MoPt2Co (P4/mmm)
functional: SevenNet-l3i5 (machine-learned potential)
average volume per atom: 14 Å³ per atom

YZnCuSi2 (I-4m2)
functional: DFT-PBEsol
C33: 186.4 GPa
C44: 50.37 GPa
polarization-averaged intraband plasma energy: 3.926 eV
free-carrier plasma energy in the ab plane: 3.831 eV
unscreened plasma frequency along c: 4.109 eV
orientation-averaged ρλ product: 18.56 10⁻¹⁶ Ω m²

LaInO3 (P6_3/mmc)
functional: B1WC
calculated bandgap: 3.5 eV

BaCaTe2 (P4/mmm)
functional: PET-OMAD-S+D3(BJ) (machine-learned potential)
average volume per atom: 36 Å³ per atom

HfPtHg (P21/m)
functional: DFT-HSE06
average volume per atom: 19 Å³ per atom

Al2PAs (P3m1), -2.4% biaxial strain in the (0001) plane
functional: PET-OMAD-S (machine-learned potential)
strain-induced change in total energy: 13.75 meV per atom
mean in-plane stress σ∥ (positive = tensile): -4.313 GPa

AlZr3 (P-6m2)
functional: DFT-r2SCAN
average volume per atom: 22 Å³ per atom
experiment: AlZr3 (Pm-3m): volume = 21.18 Å³/atom (diffraction)

CrRh2 (P6_3/mmc)
functional: r²SCAN+rVV10
near-Fermi-level density of states (DOS, window half-width ≈ 0.2 eV): 0.749 states/eV per atom